scandium aluminum germanide (Sc₃Al₄Ge₂) [No. 189]
functional: AM05
density of states N(E) averaged over approximately EF ± 0.2 eV: 0.499 states/eV per atom

Bi2Te3-type indium sesquitelluride
functional: HSEsol
density of states N(E) averaged over approximately EF ± 0.2 eV: 0.182 states/eV per atom

aluminium [No. 225], under +3.38% shear between [001] and [110]
functional: GGA-PBEsol
density of states N(E) averaged over approximately EF ± 0.2 eV: 0.386 states/eV per atom
Fermi-surface average of vF: 14.71 10⁵ m/s
intraband plasma frequency ωp (isotropic average): 12.39 eV
product of resistivity and electron mean free path, averaged over directions: 5.116 10⁻¹⁶ Ω m²
elastic strain energy: 3.017 meV atom⁻¹
shear stress τ: 2.025 GPa
measured: unstrained Al (Fm-3m): plasma energy = 14.8 eV, product of resistivity and mean free path = 7.6 10⁻¹⁶ Ω m² (single crystal, by Fuchs' model, residual resistivity against thickness)

Ga₅P₄As [No. 44]
functional: LDA
direction-averaged hole mass mh (harmonic mean): 0.198 m₀

ZnInAlS4 [I-4]
functional: PET-OMAD-S (machine-learned potential)
E_form: -0.8 eV/atom

Ti₂NbCu intermetallic [No. 225]
functional: AM05
mean atomic volume: 15 A^3/atom

Pb4CdTe5 [I4/m]
functional: r²SCAN
length of lattice vector a: 10.17 Å
c lattice constant: 6.485 Å
mass per unit volume: 7.819 g/cc
mean nearest-neighbour (NN) spacing: 3.130 Å
average distance between Te and its 6 nearest neighbours: 3.227 Å

Ti₂SiGe [No. 6]
functional: MS-PBEl
remark: doubtful: it includes the strain energy of another functional's geometry
excess enthalpy over a mechanical mixture of Cmcm TiSi and Cmcm TiGe: 14.43 meV atom⁻¹

rhombohedral LaGaO3 [R-3c], +3.6% biaxial strain in the (0001) plane, other dimensions held
functional: WC
calculated minimum direct band gap: 2.692 eV
measured: unstrained LaGaO3 (Pnma): band gap = 4.4 eV

manganese monotelluride [No. 36], +1.2% equibiaxial strain in (100)
functional: GGA-PBEsol
ω_max(Γ) of the simulation cell: 199.1 1/cm
largest single-site spin moment (m_max): 4.142 μB
elastic strain energy: 1.372 meV atom⁻¹
average in-plane stress (σxx + σyy)/2 (tensile > 0): 0.638 GPa
measured: unstrained MnTe (NiAs type, P63/mmc): ordered moment = 5 μB (for Mn)

indium gallium antimonide (InGaSb₂) [No. 156]
functional: PET-MAD-S 1.6 (machine-learned potential)
Hill-averaged shear modulus GH: 24.48 GPa
polycrystalline Young's modulus (Hill): 62.03 GPa
single-crystal elastic constant C11: 80.10 GPa
single-crystal elastic constant C12: 26.70 GPa
single-crystal elastic constant C13: 23.77 GPa
single-crystal elastic constant C33: 90.47 GPa

TiSiC2 [R3m], +2% biaxial strain in the (0001) plane
functional: GGA-PBEsol
remark: without LO-TO splitting
highest-frequency Γ mode without LO–TO splitting: 793 1/cm

beryllium monoxide [No. 136]
functional: PBEsol+D3
calculated bandgap energy: 7.2 eV
measured: BeO (P63mc): band gap = 10.6 eV

BaFe2P2 [I4/mmm]
functional: GGA-PBEsol
density of states N(E) averaged over approximately EF ± 0.4 eV: 0.602 states/eV per atom
Hill-averaged shear modulus GH: 62.24 GPa
polycrystalline Young's modulus (Hill): 154.5 GPa
single-crystal elastic constant C11: 206.1 GPa
single-crystal elastic constant C12: 68.68 GPa
single-crystal elastic constant C13: 65.25 GPa

ZnCd3S2Te2 [Fmm2]
functional: LDA+U
electron effective mass: 0.08 m₀

Sn2Pb5Si [R3m]
functional: PET-OMat-S (machine-learned potential)
mean atomic volume: 39 A^3/atom

AgVO3 [R-3c], on the lattice of AgTaO3
functional: PBEsol+DMFT
largest persistent d-electron local moment in the paramagnet: 0.055 μB
largest instantaneous d-shell moment m_inst: 1.485 μB

Rb3Al2GaBi3H3 [R3], +3% uniaxial strain along [1-100]
functional: DSH
calculated bandgap energy: 0.8 eV

Sc4Ga3N7 [R3m]
functional: r2SCAN+rVV10
mean atomic volume: 10 A^3/atom

HgAg₂SiSe₄ [No. 31]
functional: r2SCAN+D3(BJ)
remark: doubtful: it includes the strain energy of another functional's geometry
E_form: -0.3 eV/atom

Sc9Hf2Zr [Immm]
functional: MACE-MPA-0 (machine-learned potential)
shear sound speed (polycrystalline): 2.693 km s⁻¹
Debye temperature ΘD from the average sound velocity: 309.8 K

indium gallium nitride (In₅GaN₆) [No. 10]
functional: HSE
mass per unit volume: 8.411 g/cc
mean nearest-neighbour (NN) spacing: 2.252 Å
length of lattice vector a: 5.605 Å
cell length b: 3.235 Å
c lattice constant: 7.925 Å
conventional unit cell angle β: 90.06 °

potassium yttrium niobium oxide (KY₂NbO₆) [No. 12]
functional: MACE-MPA-0 (machine-learned potential)
mean atomic volume: 15 A^3/atom

CuO [P42/mmc]
functional: r2SCAN+D4
mean atomic volume: 11 A^3/atom
measured: CuO (C2/c): volume = 9.85 Å³/atom (diffraction)